Computed values

With rVV10, we obtain for C24H10F24N10Co2 (space group P-1) a shear modulus (Hill average) of 4.85 GPa, a Young's modulus (Hill average) of 12.76 GPa and a Poisson's ratio (Hill average) of 0.314. Calculations on CuSnSb$_{2}$ (space group I$\bar{4}$2d, No. 122) (-0.75% biaxial strain in the (001) plane) with LDA yield a density of states within about 0.2 eV of the Fermi level of 0.525 states/eV per atom. With HSEsol, we obtain for SrTiO$_{3}$ (space group I4/m, No. 87) a theoretical smallest direct gap of 4.443 eV. Experimentally, SrTiO3 (Pm-3m) has a smallest direct gap of 3.74 eV (photoelectrolysis quantum efficiency). With HSE, we obtain for chalcopyrite AgGaS$_{2}$ (+1.6% biaxial strain in the (110) plane) a lattice constant a of 5.772 Å, a lattice constant c of 10.62 Å, a density of 4.540 g/cm³, a mean distance to the nearest neighbour of 2.365 Å, a shortest distance from S to its first shell of neighbours of 2.296 Å and a longest distance from S to its first shell of neighbours of 2.597 Å. When unstrained AgGaS2 (chalcopyrite, I-42d) is measured, a = 5.755, c = 10.28 Å (298 K) and the density is 4.72 g/cm³ (X-ray). With LDA, we obtain for NbPd (space group P2/m, No. 10) (remark: doubtful: it includes the strain energy of another functional's geometry) an energy of formation of -0.33 eV per atom. With CAM-B3LYP, we obtain for Ba2BiTaO6 (space group C2/m) (+1.5% biaxial strain in the (010) plane) a theoretical smallest direct gap of 6.462 eV. When Ba2BiTaO6 (R-3) is measured, the band gap is 3.2 eV (film, 40 nm, optical absorption). With GGA-PBEsol, we obtain for Y$_{2}$Cu$_{2}$O$_{5}$ (space group P4$_{2}$/m, No. 84) an energy of formation of -2.25 eV per atom. Measurements on Y2Cu2O5 (Pna21) find a formation enthalpy of -2210 kJ/mol (powder, 298.15 K). With PBEsol+DMFT, we obtain for Ca2Cr2O5 (space group P4/mmm) (remark: not the ground state) a largest lasting moment of a d shell in the paramagnet of 2.830 μB and a largest instantaneous moment of a d shell of 2.986 μB.